DFT results

crystal	space group	system	method	remark	result	measured
NiSe2V2O10	P-1	neutral O vacancy (site 5 of 5), 30-atom cell	r²SCAN	-	calculated maximum gap around the Fermi energy 0.802 eV; calculated E$_{gap}$ (HOMO-LUMO) 0.421 eV	-
MgTe	R3m	Se substituting for Te (site 1 of 3), 1 in 21	r2SCAN+D3(BJ)	-	calculated maximum gap around the Fermi energy 3.084 eV; calculated E$_{gap}$ (HOMO-LUMO) 3.084 eV	undoped MgTe (F-43m): band gap = 3.6 eV
S$_5$Se$_5$Sn$_3$Zr$_2$	P1	chlorine substitutional on sulfur (ClS) (site 1 of 5), 1 of 10 replaced	HSE06+D3(BJ)	-	calculated maximum gap around the Fermi energy 0.450 eV; calculated E$_{gap}$ (HOMO-LUMO) 0.000 eV	-
La2SiO5	P21/c	Sr substituting for La (7-fold site), 1 in 8	r²SCAN	-	calculated maximum gap around the Fermi energy 4.829 eV; calculated E$_{gap}$ (HOMO-LUMO) 0.196 eV	La2SiO5 (P21/c): optical gap = 4.94 eV (undoped, indirect-allowed Tauc plot, diffuse reflectance)
monazite-type LaAsO4	P21/c	P substituting for As, 1 in 4	r²SCAN	-	calculated maximum gap around the Fermi energy 5.161 eV; calculated E$_{gap}$ (HOMO-LUMO) 5.161 eV	-
Al$_2$CaSe$_4$	Cccm	-	DD-r2SCANH	-	calculated maximum gap around the Fermi energy 4.595 eV; calculated E$_{gap}$ (HOMO-LUMO) 4.595 eV	-
ordered CdSe$_{0.75}$Te$_{0.25}$	P3m1	neutral interstitial cadmium (Cd$_\text{i}$), 48-atom supercell	HSE	-	calculated maximum gap around the Fermi energy 0.596 eV; calculated E$_{gap}$ (HOMO-LUMO) 0.252 eV	-
Al$_2$As$_7$Ga$_4$In	R3m	-	HSE	-	calculated maximum gap around the Fermi energy 1.045 eV; calculated E$_{gap}$ (HOMO-LUMO) 1.045 eV	-
Mn2Cr3FeO8	R-3m	neutral Cr vacancy, 28-atom cell	HSE	-	calculated maximum gap around the Fermi energy 0.579 eV; calculated E$_{gap}$ (HOMO-LUMO) 0.033 eV; net μ$_{spin}$ per cell 2 Bohr magnetons; maximum local spin moment 4.196 Bohr magnetons	-
As$_2$Ba$_3$Ca$_3$P$_4$	P-62m	neutral interstitial arsenic (As$_\text{i}$), 36-atom supercell	r²SCAN	-	calculated maximum gap around the Fermi energy 0.774 eV; calculated E$_{gap}$ (HOMO-LUMO) 0.000 eV	-
Al$_2$Cl$_8$V	C2/c	neutral vanadium-on-aluminum antisite defect, 44-atom supercell	M06-SX	-	calculated maximum gap around the Fermi energy 3.293 eV; calculated E$_{gap}$ (HOMO-LUMO) 3.293 eV; net μ$_{spin}$ per cell 14 Bohr magnetons; maximum local spin moment 2.715 Bohr magnetons	-
KAgC2	P4/mmm	neutral Ag vacancy, 32-atom cell	DD-r2SCANH	-	calculated maximum gap around the Fermi energy 2.412 eV; calculated E$_{gap}$ (HOMO-LUMO) 1.484 eV; net μ$_{spin}$ per cell 1 Bohr magnetons; maximum local spin moment 0.205 Bohr magnetons	-
chalcopyrite silver gallium sulfide	-	chromium substitutional on silver (CrAg), 1 of 8 replaced	GGA-PBEsol	-	calculated maximum gap around the Fermi energy 0.305 eV; calculated E$_{gap}$ (HOMO-LUMO) 0.000 eV	undoped AgGaS2 (chalcopyrite, I-42d): band gap = 2.55 eV
GeSe$_4$Sr$_3$	Pmn2$_1$	neutral strontium vacancy defect (VSr) (site 1 of 2), 32-atom supercell	GGA-PBEsol	doubtful	calculated maximum gap around the Fermi energy 0.644 eV	-
LiLaPtSn	F-43m	Ni substituting for Pt, 1 in 8	r2SCAN+rVV10	-	calculated maximum gap around the Fermi energy 0.710 eV; calculated E$_{gap}$ (HOMO-LUMO) 0.710 eV	-
ordered Cd$_{0.5}$Zn$_{0.5}$O	Cm	-	HSE	-	calculated maximum gap around the Fermi energy 1.486 eV; calculated E$_{gap}$ (HOMO-LUMO) 1.486 eV	-